* Zr5CAs3 (P63/mcm, hexagonal): r2SCAN volume 17.4 Å³ per atom
* Ni2InSi (P63/mmc, hexagonal): r2SCAN volume 13.7 Å³ per atom
* MnPd3Ge2 (Pnma, orthorhombic): r2SCAN volume 15.1 Å³ per atom
* Au12Ge (Im-3, cubic): r2SCAN volume 17.9 Å³ per atom
* Ni8Cu (I4/mmm, tetragonal): r2SCAN volume 10.6 Å³ per atom
* Cs3Rb2OsO6 (C2/m): r2SCAN volume 20.5 Å³ per atom
* Pd5CdAl4 (P4/mmm, tetragonal): r2SCAN volume 14.8 Å³ per atom
* La2MgZn16 (R3m, rhombohedral): r2SCAN volume 16.6 Å³ per atom
* Tl2CaO2 (R-3m, rhombohedral): r2SCAN+rVV10 volume 18.9 Å³ per atom
* Ba8Zn2Ga (C2/m, monoclinic): r2SCAN volume 44.7 Å³ per atom
* NbMnRhGa (F-43m): r2SCAN volume 14.8 Å³ per atom
* Am5CmN6 (C2/m, monoclinic): r2SCAN volume 15.7 Å³ per atom
* Ca2MgPd2 (Immm, orthorhombic): r2SCAN volume 22.6 Å³ per atom
* RhSi64 (P-43m): r2SCAN volume 19.9 Å³ per atom
* SrLaY2Ru (P4/mmm, tetragonal): r2SCAN volume 34.6 Å³ per atom
* Ba2LaRuO6 (R-3, rhombohedral): r2SCAN volume 15.7 Å³ per atom [experiment: Ba2LaRuO6 (P-1): volume = 15.59 Å³/atom (diffraction)]